CsKZrF6 (space group P312), -4.5% biaxial strain in the (10-10) plane, other dimensions held
functional: GGA-PBEsol
strain energy per atom: 11.29 meV atom⁻¹
average of the two in-plane principal stresses (tension taken as positive): -1.921 GPa

CdHg5S2Se4 (space group P1), -1% biaxial strain in the (001) plane
functional: Stillinger-Weber (force field)
lowest ω_opt(Γ) (< 0 if imaginary): 51.77 cm-1

Ti3ZnB4 (space group Pmmm)
functional: PET-OMAD-S (machine-learned potential)
remark: without LO-TO splitting
highest phonon wavenumber at q = 0 (without LO–TO splitting): 883 cm-1

Sr3PbTe4 (space group P4/mmm)
functional: GGA-PBEsol
cell volume per atom: 35 Å³/atom

FeNi4 (space group Immm)
functional: AM05
net magnetization: 1.0 μ_B/atom
experiment: Ni0.8Fe0.2 (alloy, Fm-3m): saturation moment per atom 1 μB

OsHBr6 (space group C2/m)
functional: LDA
remark: doubtful: it includes the strain energy of another functional's geometry
formation energy per atom: -0.4 eV per atom

SrRuSn3 (space group I4mm)
functional: PET-OMat-S (machine-learned potential)
remark: doubtful: the cell is unstable against strain in DFT
incompressibility: 59 GPa

Ag3Pt4Zn (space group I4/mmm)
functional: PET-OMAD-S (machine-learned potential)
incompressibility: 182 GPa

BaAuInGa2 (space group Imm2)
functional: WC
calculated energy gap: 0.0 eV

Ta2W2MoN5 (space group P3m1), +0.8% uniaxial strain along [0001]
functional: LDA
N(E) within ~0.2 eV of E_F: 0.402 states/eV per atom
strain energy per atom: 1.139 meV atom⁻¹
σ (uniaxial, tension positive): 4.825 GPa

AlN (space group Fm-3m), -2% biaxial strain in the (110) plane
functional: GGA-PBEsol
strain energy per atom: 14.94 meV atom⁻¹
average of the two in-plane principal stresses (tension taken as positive): -14.76 GPa

HfO2 (space group Pbca)
functional: HISS
calculated energy gap: 6.9 eV
experiment: HfO2 (phase not stated): band gap 5.8 eV (approximate value)

La2InSi (space group P4/mmm)
functional: HSE
N(E) within ~0.2 eV of E_F: 0.477 states/eV per atom
average band velocity magnitude at E_F: 5.448 10⁵ m/s

InAl4N2As3 (space group R3m)
functional: r²SCAN
lowest ω_opt(Γ) (< 0 if imaginary): 48.12 cm-1

RuAl (space group P2/m)
functional: HSE
calculated energy gap: 0.0 eV
experiment: RuAl (Pm-3m): band gap 0 eV (metallic, no gap)

Ga3Al2As4Sb (space group R3m)
functional: GFN1-xTB (tight binding)
cell volume per atom: 24 Å³/atom

Ta4SiCN2 (space group Pmm2)
functional: HSE
cell volume per atom: 12 Å³/atom

KLaAg2I6 (space group R3)
functional: r²SCAN+D3(BJ)
remark: doubtful: it includes the strain energy of another functional's geometry
formation energy per atom: -1.3 eV per atom

Li4OCl2 (space group I4/mmm)
functional: r²SCAN+D3(BJ)-ATM
formation energy per atom: -2.1 eV per atom

Ga2CO (space group I-42d)
functional: SevenNet-0 (machine-learned potential)
incompressibility: 134 GPa

Fe7Ga (space group I4/mmm), +3% biaxial strain in the (110) plane
functional: HSE
N(E) within ~0.2 eV of E_F: 0.406 states/eV per atom
spin polarization around the Fermi energy: -40.42 %
maximum local spin moment: 3.131 μB
strain energy per atom: -2.073 meV atom⁻¹
average of the two in-plane principal stresses (tension taken as positive): 1.042 GPa

ordered Mg0.75Hg0.25S (space group Cmmm)
functional: GGA-PBEsol
lowest ω_opt(Γ) (< 0 if imaginary): 61.98 cm-1

ZrAgGa (space group I4mm)
functional: GGA-PBEsol
lowest ω_opt(Γ) (< 0 if imaginary): 110.8 cm-1
phonon-limited basal-plane resistivity at 300 K: 13.76 uOhm cm
phonon contribution to the c-axis resistivity at 300 K: 21.29 uOhm cm
electron-phonon coupling constant λ: 0.235
electron mean free path (EMFP) at 300 K: 11.09 nm

Ta6PtSn (space group Pm-3)
functional: SevenNet-0 (machine-learned potential)
remark: without LO-TO splitting
highest phonon wavenumber at q = 0 (without LO–TO splitting): 175 cm-1